| crystal | space group | system | experiment | theory | remark | result |
|---|---|---|---|---|---|---|
| MgRbSbCl$_6$ | P312 | - | - | r²SCAN+rVV10 | - | mean atomic volume 31 Å^3/atom |
| Al$_4$RuAgCo$_4$ | P2/m | - | - | SevenNet-0 (machine-learned potential) | - | polycrystalline shear wave velocity 2.302 km s⁻¹; Θ$_D$ (elastic) 324.7 K |
| AlZnAsS | R3m | +1% biaxial strain in the (10-10) plane | - | GGA-PBEsol | - | strain energy 1.802 meV/atom; average in-plane stress (tensile positive) 1.359 GPa |
| Al$_4$SbP$_3$ | P2$_1$ | on the lattice of Al4SbAs3 | - | PET-OMAD-S+D3(BJ) (machine-learned potential) | - | wavenumber of the lowest-lying optical phonon at the Brillouin zone centre (negative if imaginary) 77.60 1/cm |
| NbK$_2$AsO$_6$ | Fm-3m | - | - | PET-OMAD-S (machine-learned potential) | - | mean atomic volume 12 Å^3/atom |
| ZnCdSi2P3As | P1 | - | - | r²SCAN+D4 | doubtful: it includes the strain energy of another functional's geometry | ΔE$_f$ -0.3 eV per atom |
| Sn$_4$Ni | I4/mmm | -1.2% biaxial strain in the (001) plane | - | MACE-MPA-0 (machine-learned potential) | - | mean atomic volume 24 Å^3/atom |
| GaAl3N3As | P3m1 | -2.4% biaxial strain in the (0001) plane, other dimensions held | - | GGA-PBEsol | - | wavenumber of the lowest-lying optical phonon at the Brillouin zone centre (negative if imaginary) 46.31 1/cm |
| Ni2CuAl | Pmmm | - | Ni2CuAl (alloy, Pm-3m): formation enthalpy -155.6 kJ/mol (high-temperature direct reaction calorimetry) | LDA | - | ΔE$_f$ -0.4 eV per atom |
| Cd$_2$RaSb$_2$ | P-3m1 | at 4 GPa | - | r²SCAN | - | computed lowest direct band-gap energy E$_{dir}$ 0.432 eV |
| ScGeTe | P4/nmm | - | - | PET-MAD-S 1.6 (machine-learned potential) | - | Hill shear modulus 44.10 GPa; modulus of elasticity (Hill average) 108.3 GPa; C11 129.9 GPa; C12 46.86 GPa; C13 42.11 GPa; C33 87.17 GPa |
| Sn$_3$TiS$_3$Se$_5$ | P3m1 | - | - | PET-MAD-S 1.6+D3(BJ) (machine-learned potential) | - | wavenumber of the lowest-lying optical phonon at the Brillouin zone centre (negative if imaginary) 16.35 1/cm |
| MgCN2 | P63/mmc | +0.75% shear strain between [1-100] and [11-20] | - | GGA-PBEsol | without LO-TO splitting | highest Γ-point phonon frequency 2281 1/cm |
| GaPtYSr | Amm2 | - | - | HSE | - | ΔE$_f$ -0.8 eV per atom |
| Ti3Nb3W2Al4 | I4/mmm | - | - | GGA-PBEsol | - | computed VBM–CBM gap 0.0 eV |
| chalcopyrite CuInS2 | I-42d | - | band gap 1.5 eV (tetragonal, direct) | evGW0@r²SCAN | - | computed lowest direct band-gap energy E$_{dir}$ 0.518 eV |
| Cu$_3$CdY$_2$ | P4mm | - | - | HSE | - | average DOS within approximately ±0.2 eV of the Fermi level 0.243 states/eV per atom |
| Al$_3$AgAs$_2$Se$_2$ | P-4m2 | - | - | GGA-PBEsol | - | Θ$_D$ (elastic) 282.0 K |
| SnGaPd | F-43m | - | - | r²SCAN | - | unit-cell parameter a 6.212 Å; crystal density 8.171 g/cm^3; average distance from each atom to its closest neighbor 2.690 Å; Ga–neighbour distance averaged over the 4 closest atoms 2.690 Å |
| Zn$_6$InZr$_2$ | P6/mmm | - | - | GGA-PBEsol | - | mean atomic volume 17 Å^3/atom |
| NiAs-type MgS | P6$_3$/mmc | - | - | GGA-PBEsol | - | wavenumber of the lowest-lying optical phonon at the Brillouin zone centre (negative if imaginary) 173.3 1/cm; lattice thermal conductivity (κ$_{xx}$ + κ$_{yy}$ + κ$_{zz}$)/3 at room temperature 9.461 W/mK; basal-plane (⊥ c) lattice thermal conductivity at room temperature 8.924 W/mK; lattice contribution to the c-axis thermal conductivity at room temperature 10.53 W/mK; lattice thermal conductivity (κ$_{xx}$ + κ$_{yy}$ + κ$_{zz}$)/3 at room temperature with one isotope per element 9.873 W/mK |
| Ag2CdGeSeS3 | Cm | - | - | r²SCAN | - | ΔE$_f$ -0.4 eV per atom |
| RuBaAs$_2$ | R-3m | - | - | r²SCAN | - | average DOS within approximately ±0.2 eV of the Fermi level 0.526 states/eV per atom; intraband plasma frequency ω$_p$ (isotropic average) 3.164 eV; ω$_p$ (basal plane) 3.688 eV; intraband plasma energy for polarisation parallel to the c axis 1.680 eV; mean ρ$_0$ × λ over crystal directions 21.77 10⁻¹⁶ Ω m²; in-plane ρλ product 16.28 10⁻¹⁶ Ω m² |
| Cd$_2$AuHf | F-43m | - | - | SCAN | - | mean atomic volume 19 Å^3/atom |